DFT results

α-Ga2O3, (0001) face, 4.5 Å thick
functional: DFT (r2SCAN)
E_vac − E_CBM: 3.4 eV
experiment: Ga2O3 (C2/m): electron affinity = 4 eV

ZnI2 [P42/nmc], sheet, 3 layers
functional: r²SCAN+D3(BJ)
E_vac − E_CBM: 3.2 eV

MgCdTe2 [R3m], (11-20) surface, 4.6 Å film
functional: LAK
E_vac − E_CBM: 3.1 eV

tetragonal ordered PbS0.5Se0.5 [P4/nmm], (100) face, 4.3 Å thick
functional: HSE06@PBE
E_vac − E_CBM: 3.0 eV

1T-HfSe2 [P-3m1], 2D sheet, 1 ML
functional: PBE+D3(BJ)
E_vac − E_CBM: 5.0 eV

tetragonal O2 Pb1 Sn1 [P4/nmm], 2D sheet, 1 ML
functional: PBE0@PBE
remark: doubtful
E_vac − E_CBM: 1.3 eV

Mg3P2 [Pn-3m], (111) surface, 10.4 Å film
functional: revPBE+D3
E_vac − E_CBM: 2.5 eV

Ca1 O6 Sr1 Ti2, (100) surface slab, film thickness ~8 Å
functional: r²SCAN+D3(BJ)-ATM
E_vac − E_CBM: 3.5 eV

monoclinic O4 P1 Sb1 [P21/m], (010) face, 18.2 Å thick
functional: PBE+D3
E_vac − E_CBM: 3.2 eV

trigonal Al2 As2 Ga1 P1 [P3m1], (11-20) face, 7.9 Å thick
functional: DFT-PBE
E_vac − E_CBM: 4.2 eV

orthorhombic ordered In0.4Ga0.6As [Imm2], (100) face, 8.4 Å thick
functional: DFT-PBE
E_vac − E_CBM: 4.0 eV

theta-Al2O3 [C2/m], (100) face, 17.2 Å thick
functional: PBE+D3(BJ)
E_vac − E_CBM: 2.6 eV
experiment: Al2O3 (amorphous): electron affinity = 3 eV

molybdomenite (PbSeO3), (001) face, 19.2 Å thick
functional: PW91
remark: doubtful: the cells may differ in a second way, such as a distortion that only some of them made, so their differences needn't come from the stated change
E_vac − E_CBM: 2.7 eV

tetragonal BiOCl [P4/nmm], 2D sheet, 2-layer slab
functional: PBEsol+D3(BJ)
E_vac − E_CBM: 4.9 eV

tetragonal Bi2 O2 Se1 [I4/mmm], (101) face, 3.7 Å thick
functional: DFT-PBE
E_vac − E_CBM: 3.4 eV

β-Ag2Te, (010) face, 6.6 Å thick
functional: DFT (r2SCAN)
E_vac − E_CBM: 4.3 eV

chalcostibite CuSbS2 [Pnma], (100) face, 9.0 Å thick
functional: DFT-PBEsol
E_vac − E_CBM: 4.8 eV
experiment: CuSbS2 (Pnma): electron affinity = 3.43 eV (XPS)

monoclinic ordered Hf0.5Ti0.5O2 [P21/m], (010) face, 7.7 Å thick
functional: HSEsol
E_vac − E_CBM: 3.1 eV

stishovite (SiO2), (110) face, 12.0 Å thick
functional: DFT-PBE
E_vac − E_CBM: 4.2 eV
experiment: SiO2 (phase not stated): electron affinity = 0.9 eV

rhombohedral ordered Ga0.5Al0.5N [R3m], (11-20) face, 4.7 Å thick
functional: PBE0@PBE
E_vac − E_CBM: 3.3 eV

trigonal Al1 Ga1 In1 P3 [P3m1], (11-20) face, 7.9 Å thick
functional: DFT-PBEsol
E_vac − E_CBM: 4.2 eV

rhombohedral ordered Ga0.6Al0.4P [R3m], (11-20) face, 5.8 Å thick
functional: DFT-PBEsol
E_vac − E_CBM: 5.2 eV

rhombohedral Bi1 Mn1 Sb1 Te4 [R3m], 2D sheet, 2-layer slab
functional: PBE+D3(BJ)
E_vac − E_CBM: 4.1 eV

BN [P-6m2], sheet, 2 layers
functional: rSCAN
remark: doubtful
E_vac − E_CBM: 1.1 eV
experiment: BN (cubic, F-43m): electron affinity = -0.3 eV

tetragonal ordered Sn0.25Si0.25Ge0.5 [I-42d], (110) face, 6.3 Å slab, dangling bonds saturated with H
functional: DFT (LDA)
E_vac − E_CBM: 3.1 eV

orthorhombic ordered Ge0.25Si0.75 [Pmn21], (100) face, 5.8 Å slab, dangling bonds saturated with H
functional: DFT (LDA)
E_vac − E_CBM: 3.2 eV

orthorhombic K1 Na1 Te1 [Pnma], (001) face, 9.4 Å thick
functional: PBE+D4
E_vac − E_CBM: 1.7 eV

rhombohedral Cl2 Hf1 N2 Zr1 [R3m], 2D sheet, 1 ML
functional: DFT (LDA)
E_vac − E_CBM: 4.9 eV

B2 N1 P1, 2D sheet
functional: DFT (r2SCAN)
E_vac − E_CBM: 3.0 eV

orthorhombic GeSe, 2D sheet, 3-layer slab
functional: PW91
E_vac − E_CBM: 3.7 eV
experiment: GeSe (Pnma): electron affinity = 4.27 eV (ionisation energy less the band gap)

rhombohedral ordered AlAs0.5Sb0.5 [R3m], (11-20) face, 12.6 Å thick
functional: SCAN
E_vac − E_CBM: 4.3 eV

hexagonal Mo1 S1 Se1 [P63mc], 2D sheet, 1 ML
functional: DFT (r2SCAN)
remark: doubtful
E_vac − E_CBM: 3.7 eV